DFT results

At the PBEsol+D3(BJ) level, face-centered cubic Cd shows a volume of 19.6 Å³/atom. In experiments on Cd (P63/mmc), the volume is 21.59 Å³/atom (diffraction).